First-principles data

| Compound | Symmetry | Case | Theory | Result | experiment |
|---|---|---|---|---|---|
| β-silicon carbide | - | at 3 GPa | DFT (PBE) | theoretical Eg 1.37 eV | SiC (F-43m) at ambient pressure: band gap = 2.3 eV |
| calcium molybdate | I4_1/amd, #141 | - | DFT (PBEsol) | elastic tensor component C33 153.5 GPa; elastic tensor component C44 23.50 GPa; Poisson's ratio (Voigt–Reuss–Hill average) 0.342; aggregate compressional wave velocity VP 5.530 km s⁻¹; aggregate shear-wave velocity VS 2.713 km s⁻¹; Debye temperature from elastic constants 369.7 K | CaMoO4 (I41/a): Poisson's ratio = 0.29, longitudinal speed of sound = 5.634 km/s (293 K, Hill average from single-crystal elastic constants), transverse speed of sound = 3.06 km/s (293 K, Hill average from single-crystal elastic constants), Debye temperature = 432.8 K (298 K, from elastic constants, Hill average from single-crystal elastic constants, ultrasonic pulse) |